Computed values

ZnIn2SnN4 [I-4] | r²SCAN+D3(BJ) (remark: doubtful: the gap is so narrow that the bands may be crossed or inverted) | computed energy band gap: 0.1 eV
Li2Al2SSe3 [C2] | HSE06+BSE | n at 589 nm including e–h interaction: 2.408
Eu6STe5 [C2/m, no. 12] | r²SCAN | mean density of states in a window of roughly ±0.4 eV centred on E_F: 2.700 states/eV per atom | spin polarisation near the Fermi level: 98.21 % | largest local spin magnetic moment μ_spin: 6.545 μB
CdSn2I3Br3 [Cm] | LDA | computed energy band gap: 1.5 eV
intermetallic FePt2Mn [C2/m, no. 12] | r²SCAN | mean density of states in a window of roughly ±0.4 eV centred on E_F: 0.536 states/eV per atom | spin polarisation near the Fermi level: -56.81 % | highest Γ-point phonon frequency of the simulation cell: 249.8 cm⁻¹ | largest local spin magnetic moment μ_spin: 4.112 μB
SnGe8C [R3m, no. 160] | LDA | average volume per atom: 21 Å3/atom
Sr2Au2HfSe5 (strontium gold hafnium selenide) [C2/m, no. 12] | HSE | computed energy band gap: 0.8 eV
zinc-blende AlP [F-43m], +1.5% shear strain between [110] and [001] | GGA-PBEsol (remark: without LO-TO splitting) | highest Γ-point phonon frequency: 436 cm⁻¹ [measured: unstrained AlP (F-43m): zone-centre TO phonon 54.6 meV, or 440 cm⁻¹ (300 K)]
hexagonal La2O3 [P-3m1] | PET-MAD-S 1.6 (machine-learned potential) | average volume per atom: 16 Å3/atom [measured: La2O3 (Ia-3): volume 18.62 Å³/atom (diffraction)]
GaBP2 [P3m1, no. 156], under uniaxial strain of -1% in the [1-100] direction | r²SCAN | mean lateral strain ε_lat: 0.159 %
intermetallic Ni3Sn [Pm-3m, no. 221], with the lattice vectors of Ni3Ga | r²SCAN | lowest zone-centre optic mode frequency (negative when imaginary): 189.8 cm⁻¹
LaY2In3 [P4/mmm] | rMS-RPBEl | mean density of states in a window of roughly ±0.2 eV centred on E_F: 0.527 states/eV per atom